Computed values

formula & symmetry & case & theory & remark & result & lab value \\
\hline
trigonal AlScPAs & P3m1 & - & EV93 & - & computed smallest valence-to-conduction band gap at the same k-point 1.937 eV & - \\
tetragonal Sn$_2$Rh & I4/mcm & +3% biaxial strain parallel to (110) & GGA-PBEsol & - & average volume per atom 20 Å³ per atom & unstrained Sn2Rh (I4/mcm): volume = 19.37 Å³/atom (diffraction) \\
skippenite (Bi$_2$Se$_2$Te) & R$\bar{3}$m & under 3 GPa & rev-vdW-DF2 & - & average volume per atom 29 Å³ per atom & Bi2Se2Te (R-3m) at ambient pressure: volume = 29.43 Å³/atom (diffraction) \\
tetragonal ordered Cd$_{0.75}$Hg$_{0.25}$TlCl & I$\bar{4}$2m & +1.2% biaxial strain parallel to (001) & r2SCAN+SOC & doubtful & density of states within about 0.4 eV of the Fermi energy 0.092 states/eV per atom & - \\
monoclinic BiBa$_2$SbO$_5$ & P2$_1$ & - & r2SCAN+D4 & doubtful & hole conductivity effective mass (directional harmonic mean) 2.167 m₀ & - \\
tetragonal ordered In$_{0.5}$Al$_{0.5}$P$_{0.25}$As$_{0.75}$ & P$\bar{4}$m2 & +2% biaxial strain parallel to (110) & rev-vdW-DF2 & without LO-TO splitting & highest Γ-point phonon frequency 359 1/cm & - \\
triclinic magnesium pyrovanadate & - & - & GGA-PBEsol & - & low-frequency dielectric constant 13 & static permittivity = 10.5 (polycrystal, microwave dielectric measurement) \\
TiAlCu2 & P4/nmm & - & GGA-PBEsol & - & average volume per atom 13 Å³ per atom & TiAlCu2 (Fm-3m): volume = 13.66 Å³/atom (diffraction) \\
V4AuC2S & P-6m2 & - & r²SCAN & - & formation enthalpy -0.7 eV atom⁻¹ & - \\
orthorhombic Hf$_3$Se & Cmcm & fixed Ti$_3$Se cell & HSE & - & density of states within about 0.2 eV of the Fermi energy 0.298 states/eV per atom & - \\
trigonal TiAs$_2$O$_6$Br$_2$ & P$\bar{3}$ & - & HSE06+D3(BJ) & - & elastic tensor component C$_{44}$ 37.17 GPa; ν$_H$ 0.257 & - \\
trigonal B$_2$AsP & P3m1 & 3/3 SL & mBJ & - & computed electronic band gap 1.5 eV & - \\
tetragonal IrTi$_5$ & P4/mmm & - & AM05 & - & formation enthalpy -0.3 eV atom⁻¹ & - \\
rhombohedral Sn$_2$Pb$_3$S$_3$Se$_2$ & R3m & - & PET-MAD-S 1.6 (machine-learned potential) & - & bulk modulus B$_0$ 52 GPa & - \\
tetragonal cupric phosphide (Cu$_3$P$_2$) & P$\bar{4}$m2 & - & HSEsol & - & average volume per atom 13 Å³ per atom & - \\
tetragonal MoK$_2$OF$_5$ & I4mm & - & r²SCAN & doubtful: two programs disagree under PBEsol & average volume per atom 16 Å³ per atom & - \\
tetragonal yttrium dicarbide & I4/mmm & - & PET-OMAD-S (machine-learned potential) & - & average volume per atom 13 Å³ per atom & volume = 13.95 Å³/atom (diffraction) \\
orthorhombic Sn$_2$CdCaO$_6$ & Imm2 & fixed CaMgSn$_2$O$_6$ cell & r2SCAN+D3(BJ) & - & low-frequency dielectric constant 27 & - \\
trigonal Mg$_2$SrN$_2$ & P$\bar{3}$m1 & +2% biaxial strain parallel to (0001) & AM05 & - & average volume per atom 15 Å³ per atom & - \\
orthorhombic ordered Hg$_{0.8}$Cd$_{0.2}$Se$_{0.4}$Te$_{0.6}$ & Imm2 & -0.5% biaxial strain parallel to (010) & r²SCAN & - & cell parameter a 4.531 Å; unit-cell edge length b 4.578 Å; c 31.59 Å; density 7.378 g cm⁻³; average nearest-neighbor distance 2.756 Å; minimum first-shell distance around Hg 2.690 Å & - \\
rhombohedral ScAgSe$_2$ & R$\bar{3}$m & - & SCAN & - & computed smallest valence-to-conduction band gap at the same k-point 1.607 eV & - \\
trigonal indium(I) selenide (In$_2$Se) & P$\bar{3}$m1 & - & HSEsol+SOC & - & density of states within about 0.2 eV of the Fermi energy 0.279 states/eV per atom; Fermi-surface average of v$_F$ 7.097 10⁵ m/s & - \\
YCu2P2 & P-3m1 & - & r²SCAN & - & density of states within about 0.2 eV of the Fermi energy 0.468 states/eV per atom; Drude ħω_p (rms average over x, y and z) 4.829 eV; in-plane Drude plasma frequency 4.903 eV; unscreened plasma frequency along c 4.677 eV; ρ × λ (directional average) 12.62 10⁻¹⁶ Ω m²; in-plane ρ$_0$ × λ (⊥ c) 12.72 10⁻¹⁶ Ω m² & - \\
trigonal ordered Sr$_{0.5}$Ca$_{0.5}$AuGa & P$\bar{3}$m1 & -1.5% [1$\bar{1}$00] uniaxial strain & GGA-PBEsol & without LO-TO splitting & highest Γ-point phonon frequency 213 1/cm & - \\